Simulation summary

| Compound | Symmetry | Theory | Optical dielectric constant calculated with r2SCAN | observed |
|---|---|---|---|---|
| pyrite-type magnesium ditelluride | Pa3̄ | r2SCAN | 8.76 | - |
| Cu₂MgGeSe₄ | Pmn2₁ | r2SCAN | 8.76 | - |
| Sr₂NbN₃ | C2/c | r2SCAN | 5.59 | - |
| MgInGaO₄ | R3m | r2SCAN | 3.67 | - |
| In₄AsP₃ | Amm2 | r2SCAN | 10.26 | - |
| Mg₂CdTeS₂ | Cmc2₁ | r2SCAN | 4.89 | - |
| CaTiGeO₅ | C2/c | r2SCAN | 4.32 | - |
| AuInTe2 | C2/c | r2SCAN | 9.84 | - |
| CBTS | P3₁21 | r2SCAN | 7.83 | BaCu2SnS4 (trigonal P31): electronic permittivity 4.8 (film, spectroscopic ellipsometry) |
| CuGaSeS | I2₁2₁2₁ | r2SCAN | 8.29 | - |
| LaYO₂(O₂) | Cm | r2SCAN | 4.03 | - |
| CaMg₂P₂ | P3̄m1 | r2SCAN | 7.01 | - |
| Pb₄Hf₃TiO₁₂ | Pm | r2SCAN | 5.57 | - |
| chalcopyrite copper gallium telluride | - | r2SCAN | 11.68 | electronic permittivity 8 (298 K, from refractive index squared) |
| Pb₄SiS₆ | Cc | r2SCAN | 7.84 | - |
| AgIn₅Te₄S₄ | P4̄2m | r2SCAN | 8.09 | - |